First-principles data

BaMnF₆ (Fm3̄m) was studied in HSE06, where its theoretical least direct gap equals 5.81 eV.
Within HSE06, FeAl₂S₄ (I4̄) is found to have a theoretical least direct gap of 3.28 eV.
CsBiCdCl₆ (P312) was studied in HSE06, where its theoretical least direct gap equals 5.11 eV, its theoretical band gap with spin-orbit coupling equals 3.87 eV and its theoretical least direct gap with spin-orbit coupling equals 3.89 eV.
Within HSE06, C₁₆H₁₃N₃O₂ (P1̄) is found to have a theoretical least direct gap of 2.82 eV and a theoretical band gap with spin-orbit coupling of 2.80 eV.
C8H8AgN3O3 (P-1) was studied in HSE06, where its theoretical least direct gap equals 3.81 eV and its theoretical band gap with spin-orbit coupling equals 3.79 eV.
Within HSE06, Na₇O₂I₃ (Cmmm) is found to have a theoretical least direct gap of 3.38 eV, a theoretical band gap with spin-orbit coupling of 3.33 eV and a theoretical least direct gap with spin-orbit coupling of 3.33 eV.
Within HSE06, Rb₂LiCrS₄ (Fddd) is found to have a theoretical least direct gap of 1.21 eV.
Within GW (G0W0@r2SCAN), YScO₂(O₂) (Cm) is found to have a theoretical least direct gap of 6.34 eV, a quasiparticle weight at valence top of 0.77, a quasiparticle weight at conduction bottom of 0.80, a theoretical band gap with spin-orbit coupling of 6.19 eV and a theoretical least direct gap with spin-orbit coupling of 6.34 eV.
Within HSE06, ordered LiBr₀.₅Cl₀.₅ (P3m1) is found to have a theoretical least direct gap of 6.36 eV, a theoretical band gap with spin-orbit coupling of 6.18 eV and a theoretical least direct gap with spin-orbit coupling of 6.18 eV.
AlCrUO₆ (P3̄1c) was studied in HSE06, where its theoretical least direct gap equals 2.64 eV and its theoretical band gap with spin-orbit coupling equals 2.48 eV.
Within r2SCAN, Ca2ZnCrN4 (Pmn21) is found to have a theoretical least direct gap of 1.34 eV.
Within r2SCAN, Sr₂AcNpN₄ (P2/m) is found to have a theoretical least direct gap of 0.46 eV and a theoretical band gap with spin-orbit coupling of 0.18 eV.
C5H6AgClN4O6 (P-1) was studied in HSE06, where its theoretical least direct gap equals 4.10 eV and its theoretical band gap with spin-orbit coupling equals 3.97 eV.
Li₃BS₃ (Pnma) was studied in HSE06, where its theoretical least direct gap equals 4.17 eV and its theoretical band gap with spin-orbit coupling equals 4.13 eV.
Within HSE06, SrY₂Te₄ (P2/m) is found to have a theoretical least direct gap of 1.33 eV, a theoretical band gap with spin-orbit coupling of 1.04 eV and a theoretical least direct gap with spin-orbit coupling of 1.04 eV.
Within HSE06, C20H36N2O4 (P-1) is found to have a theoretical least direct gap of 4.79 eV and a theoretical band gap with spin-orbit coupling of 4.79 eV.
ZnSnSi₂O₆ (C2/c) was studied in HSE06, where its theoretical least direct gap equals 4.35 eV, its theoretical band gap with spin-orbit coupling equals 4.24 eV and its theoretical least direct gap with spin-orbit coupling equals 4.33 eV.
Within HSE06, C₁₀H₁₂CdO₈ (C2/c) is found to have a theoretical least direct gap of 4.56 eV and a theoretical band gap with spin-orbit coupling of 4.56 eV.
Within HSE06, MoO₃ (P6/mmm) is found to have a theoretical least direct gap of 1.65 eV and a theoretical band gap with spin-orbit coupling of 0.88 eV. As measured, MoO3 (orthorhombic alpha-MoO3, Pnma) has a smallest direct gap of 3.2 eV (nanostructure, diffuse reflectance spectroscopy). As measured, MoO3 (orthorhombic, Pnma) has a band gap of 3.03 eV (powder, UV-vis diffuse reflectance).
Within HSE06, Ca2TiO4 (I4/mmm) is found to have a theoretical least direct gap of 3.76 eV and a theoretical band gap with spin-orbit coupling of 3.44 eV.
Within GW (G0W0@r2SCAN), InGaO₃ (R3̄) is found to have a theoretical least direct gap of 3.99 eV, a quasiparticle weight at valence top of 0.77, a quasiparticle weight at conduction bottom of 0.84, a theoretical band gap with spin-orbit coupling of 3.79 eV and a theoretical least direct gap with spin-orbit coupling of 3.99 eV. In the lab, InGaO3 (β-Ga2O3 type, C2/m) shows a band gap of 3.3 eV (approximate).
Within HSE06, Tb₄Si₃S₁₂ (P2₁/c) (remark: 4f levels left out) is found to have a theoretical least direct gap of 3.38 eV.
Within HSE06, FrAlTe₂ (C2/c) is found to have a theoretical least direct gap of 2.97 eV, a theoretical band gap with spin-orbit coupling of 2.69 eV and a theoretical least direct gap with spin-orbit coupling of 2.88 eV.
C₄H₃N₃O₄Zn (Pca2₁) was studied in HSE06, where its theoretical least direct gap equals 3.35 eV and its theoretical band gap with spin-orbit coupling equals 3.35 eV.